Simulation summary

Within HSE06, Cd2Zn3Se3Te2 (R3m) is found to have a calculated band gap of 0.86 eV.
Within PBE0, rhombohedral ordered Hg$_{0.5}$Zn$_{0.5}$S$_{0.5}$Se$_{0.5}$ (R3m, #160) (+1.5% biaxial strain in the (0001) plane) is found to have a calculated band gap of 1.46 eV.
Within PBEsol, monoclinic Ge$_3$Si$_2$C (Cm, #8) (+2% biaxial strain in the (001) plane, other dimensions held) is found to have a calculated band gap of 0.00 eV.
rhombohedral MgLaPd$_4$In$_2$ (R-3m, #166) was studied in PBEsol+SOC, where its calculated band gap equals 0.00 eV.
Within PBEsol, tetragonal Zr$_2$WSi$_2$ (P4/mbm, #127) (+0.8% biaxial strain in the (001) plane) is found to have a calculated band gap of 0.00 eV.
wurtzite ZnTe (P6$_3$mc, #186) was studied in B3PW91, where its calculated band gap equals 2.48 eV. Experimentally, ZnTe (P63mc) has a band gap of 2.3 eV (nanostructure, micro-photoluminescence of single nanowires at room temperature).
Within HSE06+D3(BJ), monoclinic Ta$_2$PdS$_6$ (C2/m, #12) (+2% biaxial strain in the (100) plane) is found to have a calculated band gap of 0.42 eV. Experiment gives Ta2PdS6 (C2/m) a band gap of 0.82 eV (nanostructure, 3 layers).
trigonal RaMnTeO$_6$ (P312, #149) (at 6 GPa) was studied in PBEsol, where its calculated band gap equals 0.95 eV.
Within HSE12, tetragonal LuTi$_2$Ir$_2$ (I4/mmm, #139) is found to have a calculated band gap of 0.00 eV.
monoclinic RbCrF$_3$ (C2/m, #12) was studied in HSE06, where its calculated band gap equals 3.37 eV.
Within HISS, monoclinic MnFe$_3$B$_4$ (Cm, #8) is found to have a calculated band gap of 0.00 eV.
orthorhombic GaSH (Amm2, #38) (on the lattice of GaSF) was studied in HSEsol, where its calculated band gap equals 2.94 eV.
orthorhombic BeSiN$_2$ (+0.75% biaxial strain in the (001) plane) was studied in HSEsol, where its calculated band gap equals 6.39 eV.
tetragonal ZrO$_2$ (P4$_2$/nmc, #137) was studied in WC, where its calculated band gap equals 3.91 eV. When ZrO2 (P42/nmc) is measured, the band gap is 5.8 eV (tetragonal).
rhombohedral PtAuAg$_2$ (R-3m, #166) (+2.4% uniaxial strain along [0001]) was studied in AM05, where its calculated band gap equals 0.00 eV.
Within HSEsol, orthorhombic Cr$_2$B (+1.2% biaxial strain in the (001) plane) is found to have a calculated band gap of 0.00 eV. Experiment gives unstrained Cr2B (Fddd) a band gap of 0 eV (a metal, no gap).
Within SCAN0, kesterite Cu2CdSnSe4 (I-4) is found to have a calculated band gap of 1.26 eV. As measured, Cu2CdSnSe4 (stannite, I-42m) has a band gap of 0.9 eV (298 K).
Within HSE06, rhombohedral ordered ScIn$_{0.5}$Ga$_{0.5}$O$_3$ (R3, #146) (+1.5% uniaxial strain along [11-20], other dimensions held) is found to have a calculated band gap of 4.74 eV.
orthorhombic CoPtGeSi (Pmc2$_1$, #26) (+5.4% shear strain between [001] and [100]) was studied in HSE06, where its calculated band gap equals 0.00 eV.
Within evGW@r2SCAN, triclinic AgGaSO (P1, #1) (P1 order with 55% unlike pairs) (remark: doubtful: a label or description may not fit the structure that was computed) is found to have a calculated band gap of 2.11 eV.
Within r2SCAN, Pt5PdGe3 (Amm2) is found to have a calculated band gap of 0.00 eV.
triclinic C$_3$H$_{20}$Cl$_2$N$_2$O$_5$Pt (P-1, #2) (at 1.5 GPa) was studied in LDA, where its calculated band gap equals 1.93 eV.
trigonal SbSeBr (P3m1, #156) was studied in HSE06+D3, where its calculated band gap equals 1.43 eV. In the lab, SbSeBr (SbSI type, Pnma) shows a band gap of 1.84 eV.
tetragonal GdAgOSe (P4/nmm, #129) was studied in DSH, where its calculated band gap equals 2.31 eV.
Within BEEF-vdW, TiPtS2Se2 (P-3m1) (-1.5% biaxial strain in the (11-20) plane) is found to have a calculated band gap of 0.00 eV.
Within HSE06, tetragonal RhPt$_8$ (I4/mmm, #139) (+1.5% uniaxial strain along [001]) is found to have a calculated band gap of 0.00 eV.
trigonal Li$_2$MgNi$_3$H$_9$ (P-3m1, #164) (+3% biaxial strain in the (0001) plane) was studied in rSCAN, where its calculated band gap equals 0.00 eV.
hexagonal Nb$_6$NiBi$_2$ (P-62m, #189) (on the lattice of Mn6NiBi2) was studied in HISS, where its calculated band gap equals 0.00 eV.
Within HSE06, trigonal Zr$_3$Si$_5$C$_8$ (P3m1, #156) is found to have a calculated band gap of 0.76 eV.
Within HSE03, trigonal Mn$_6$CAs$_2$ (P-31m, #162) (at 10 GPa) is found to have a calculated band gap of 0.00 eV.
rhombohedral Ba$_3$NiO$_4$ (R-3c, #167) was studied in WC, where its calculated band gap equals 0.52 eV.
Pb2ErNbO6 (Fm-3m) was studied in r2SCAN+SOC, where its calculated band gap equals 0.41 eV.